B2 NaCl in Pm-3m | r2SCAN+rVV10 (remark: without LO-TO splitting) | top zone-centre optical mode 109 cm⁻¹; vs lab value: NaCl (Fm-3m): highest zone-centre phonon 164 cm⁻¹ (film, far-infrared transmission)
LiAsP2O7 in P1 | at 0 K, r2SCAN | max. clamped EO coefficient r_ij 21.18 pm/V | constant-strain EO figure of merit n³r in the most favorable direction 120.7 pm/V | maximum clamped n³r/ε (ε along the applied field) 7.44 pm/V
NaK2SbSe4 in I-42m | r2SCAN+rVV10 | computed bandgap energy 1.7 eV
L12 SnNi3 in Pm-3m | r2SCAN, from the Fermi surface | average plasma frequency 1.74 eV
B19 PtMo | DFT-PBEsol | line resistivity at 8 nm linewidth and 300 K (square cross-section) 20.3 micro-ohm cm
Au3RbSe2 in P-3m1 | r2SCAN, of the electrons alone | n 2.428
Rb2Ge2O5 in R32 | DFT-r2SCAN | computed smallest valence-to-conduction band separation at the same k-point 3.89 eV
delafossite ScAgO2 in R-3m, temperature: 300, grain: 20 | Boltzmann equation in r2SCAN | isotropic average of the lattice thermal conductivity tensor at 300 K (Boltzmann transport, r2SCAN meta-GGA) 23.89 W/m-K | lattice contribution to the thermal conductivity along the least conducting axis at 300 K, calculated by solving the BTE with the r²SCAN functional 21.41 W/m-K | ratio of maximum to minimum directional lattice thermal conductivity at 300 K from the Boltzmann transport equation with the r2SCAN functional 1.35 | r2SCAN Boltzmann-equation mean phonon linewidth relative to frequency at 300 K 3.4 % | wave-like tunneling fraction of the lattice thermal conductivity at 300 K from the Boltzmann transport equation with r2SCAN 1 % | phonon thermal conductivity for 20 nm grains at 300 K calculated with r2SCAN 8.6 W/m-K
La2O6S in C2/c | DFT-r2SCAN | density 5.44 g/cm^3 | formation energy with respect to competing phases -121 meV per atom | cohesive energy 6.05 eV/atom; vs lab value: density 5.58 g/cm³ (X-ray density)
Pt3RuCsP2 in P4/nmm | DFT-r2SCAN | transport spin polarization (negative if minority spins dominate) 0.0 % | lowest plasma frequency ω_p along any direction 0.27 eV | largest principal plasma frequency 3.81 eV | resistivity scaling figure of merit ρ_0 × λ 26.1 10⁻¹⁶ Ω m² | ρ × λ (best axis) 17.5 10⁻¹⁶ Ω m² | rms Fermi velocity 4.65 10⁵ m/s
TaAcO4 in Cmc21 | DFT-r2SCAN | static relative permittivity 67
LaZn2As2 in P-3m1 | DFT-PBEsol | line resistivity at 8 nm linewidth and 300 K (square cross-section) 42.6 micro-ohm cm